DFT results

1. Hf<sub>2</sub>H<sub>4</sub>Se<sub>3</sub>S (Cm): TASK (remark: doubtful) reciprocal of the direction-averaged inverse hole effective mass 0.361 m_0
2. ordered Ga<sub>0.25</sub>Al<sub>0.75</sub>N (Amm2): hybrid DFT (HSE06) theoretical minimum vertical band gap 4.495 eV [measured: Ga0.25Al0.75N (alloy, wurtzite, P63mc): band gap = 5.25 eV (film, 300 K, deep-UV photoluminescence)]